First-principles data

When YScCu$_{6}$ (P4/mmm) is calculated with r²SCAN, the average volume per atom is 15.0 Å3/atom.

When CaZn2S2Te (P3m1) is calculated with r²SCAN, the average volume per atom is 26.3 Å3/atom.

We ran MACE-MPA-0+D3(BJ) (machine-learned potential) on HfSn2S3Se3 (R3) and found that its C44 is 9.26 GPa and its Poisson's ratio (Voigt–Reuss–Hill average) is 0.258.

We ran r²SCAN on Ba$_{3}$NAs (P6$_{3}$/mmc) and found that its average volume per atom is 30.5 Å3/atom.

In experiments on unstrained HfSe3 (ZrSe3 type, P21/m), the optical gap is 1.02 eV (diffuse reflectance spectroscopy). We ran HISS on HfSe$_{3}$ (P2$_{1}$/m) (under biaxial strain of -1.5% in the (001) plane) and found that its calculated band gap E$_{g}$ is 1.00 eV.

We ran PBEsol on LiInTe$_{2}$ (P-3m1) (+1.5% uniaxial deformation along [11-20], cell otherwise fixed) (remark: without LO-TO splitting) and found that its maximum zone-center phonon frequency (no LO-TO splitting) is 246 cm⁻¹.

When LuF3 (P-3m1) is calculated with PBEsol, the total energy with respect to the Pm-3m structure is 8.12 meV per atom.

When MgVCl$_{6}$ (R-3) is calculated with PBEsol, the C13 is 20.07 GPa, the C33 is 68.50 GPa, the C44 is 25.59 GPa, the largest on-site spin moment is 1.018 μB, the Poisson's ratio (Voigt–Reuss–Hill average) is 0.207 and the v$_{L}$ (polycrystal) is 4.543 km/s.

When HfSnO4 (I-4m2) is calculated with SevenNet-0 (machine-learned potential), the average volume per atom is 14.3 Å3/atom.

We ran PBEsol on PtS (R3m) and found that its min. optical phonon freq. at Γ (imag. as negative) is 81.01 cm⁻¹.

Experimentally, Sr4Ti3O10 (I4/mmm) has a band gap of 3.39 eV (film, 49.3 nm, in the basal plane, ellipsometry and reflectivity). We ran HSE06 on Ruddlesden–Popper Sr$_{4}$Ti$_{3}$O$_{10}$ (under biaxial strain of -1.6% in the (110) plane) and found that its calculated band gap E$_{g}$ is 3.34 eV.

When Rb$_{2}$InScS$_{4}$ (P-3m1) is calculated with PBEsol, the ΔH$_{f}$ is -1.35 eV/atom.

When CoAlSi (P2$_{1}$/m) is calculated with r²SCAN, the average volume per atom is 13.4 Å3/atom.

When Pb3Zn2S2Se3 (R3m) is calculated with r²SCAN, the ΔH$_{f}$ is -0.60 eV/atom.

We ran PBEsol on CdSnAs$_{2}$ (P-4m2) and found that its average volume per atom is 28.0 Å3/atom.

We ran HSE06+BSE on CsY$_{2}$TlSe$_{4}$ (P-6m2) (-0.5% uniaxial strain parallel to [0001]) and found that its BSE refractive index at 589 nm is 2.815.

When ordered Hf$_{0.5}$Zr$_{0.5}$Li (P4mm) is calculated with WC, the average volume per atom is 21.1 Å3/atom.

When MgCd$_{2}$SSe$_{2}$ (P3m1) is calculated with LDA, the average volume per atom is 20.2 Å3/atom.

We ran r²SCAN on Mg$_{3}$Cu$_{2}$In (P4/mmm) (under biaxial strain of -0.75% in the (001) plane) and found that its calculated band gap E$_{g}$ is 0.00 eV.

We ran MN15-L on CaAg$_{5}$ (F-43m) and found that its calculated band gap E$_{g}$ is 0.00 eV.

We ran LDA on TaMo3Se7Te (P3m1) (at 4.5 GPa) and found that its D(E) averaged from about 0.4 eV below to about 0.4 eV above E$_{F}$ is 0.238 states/eV per atom.

We ran PBEsol on RbScSe$_{2}$ (R-3m) and found that its m$_{h}$* (harmonic average over directions) is 0.364 m_e, its modulus of rigidity (Hill average) is 26.48 GPa, its E$_{VRH}$ is 65.96 GPa, its C11 is 79.17 GPa and its C12 is 22.81 GPa.

When NaAcTe$_{2}$ (P6$_{3}$/mmc) is calculated with PBEsol, the m$_{h}$* (harmonic average over directions) is 0.512 m_e, the modulus of rigidity (Hill average) is 9.24 GPa, the E$_{VRH}$ is 24.90 GPa, the C11 is 50.81 GPa and the C12 is 17.33 GPa.

When Ca2MgCdO4 (Cmmm) is calculated with LC-ωPBE (remark: doubtful: it includes the strain energy of another functional's geometry), the Mg$_{3}$CdO$_{4}$–Ca$_{3}$CdO$_{4}$ mixing energy (Cmmm endmembers as reference) is 57.18 meV per atom.